DFT (r2SCAN) gives Al₄S₂Te₃Se (space group #1) a density of 3.709 g cm⁻³, a ⟨dNN⟩ of 2.354 Å, a lattice constant a of 6.875 Å, a b-axis lattice constant of 6.999 Å, a lattice parameter c of 7.137 Å and an average distance from Se to its 3 nearest neighbors of 2.463 Å.
DFT (LDA) predicts that InGaAlBSb₄ (space group #82) (remark: doubtful: it includes the strain energy of another functional's geometry) has a heat of formation of 0.08 eV/atom.
DFT-PBEsol gives MgHgGe₂P₄ (space group #82) (remark: doubtful) a total (electronic + ionic) dielectric constant of 15.3.
AM05 predicts that WPt₃ (space group #194) has an average volume per atom of 15.0 Å³/atom.
TPSS predicts that Fe₂PtPd (space group #123) (ε_biax = +2.4% in the (001) plane, all other strains zero) has a mean density of states in a window of roughly ±0.2 eV centred on EF of 0.740 states/eV per atom, a mean magnitude of the group velocity on the Fermi surface of 4.057 10⁵ m/s, a spin polarization near the Fermi level of -61.50 % and a largest on-site spin moment of 3.072 μB.
GW (G0W0@HSE06) predicts that ZrAuIn (space group #216) (in the TiAuIn lattice) has a computed energy gap of 0.76 eV.
MACE-MPA-0+D3(BJ) (machine-learned potential) predicts that Al3As2Sb (space group Imm2) has a B0 of 77 GPa.
r²SCAN+SOC gives AgSc₂AsSe₂ (space group #119) an orientationally averaged effective hole mass (harmonic average) of 1.010 m_e.
DFT (LDA) gives LaFeAl₄Ge₂ (space group #166) a computed energy gap of 0.00 eV.
DFT-PBEsol gives Sr2ZnGa3 (space group Pmm2) (remark: doubtful: it relaxed to a cell whose proportions differ from the given one's by over 8%) an average volume per atom of 24.9 Å³/atom.
DFT (r2SCAN) predicts that Ti₄RuAlC₂ (space group #187) (in the Zr₄RuAlC₂ lattice) has a ⟨dNN⟩ of 2.418 Å and an average distance from the Ti site to its 3 nearest neighbors of 2.231 Å.
DFT-PBEsol predicts that HgCu4 (space group I4/m) has a mean density of states in a window of roughly ±0.2 eV centred on EF of 0.286 states/eV per atom.
DFT (LDA) gives GaS (space group R-3m) a computed energy gap of 1.38 eV. In the lab, GaS (3-layer polytype, R-3m) shows a band gap of 2.55 eV (film, room-temperature photoluminescence).
HSEsol predicts that Ba₂Mg₃Al (space group #166) has a computed energy gap of 0.00 eV.
DFT (r2SCAN) gives SrAu₂SiSSe₃ (space group #1) (in the SrAg₂SiSSe₃ lattice) (remark: without LO-TO splitting) a top zone-centre optical mode of 481 1/cm.
DFT-PBEsol predicts that Ba2Ni3Ga (space group Pmm2) has a mean density of states in a window of roughly ±0.2 eV centred on EF of 0.860 states/eV per atom, a polycrystalline shear modulus in the Voigt-Reuss-Hill approximation of 20.72 GPa, an E_Hill of 55.48 GPa, a polycrystalline Poisson's ratio ν (Hill average) of 0.339, a longitudinal sound velocity vl (polycrystalline) of 3.637 km s⁻¹ and a polycrystalline transverse sound velocity of 1.796 km s⁻¹.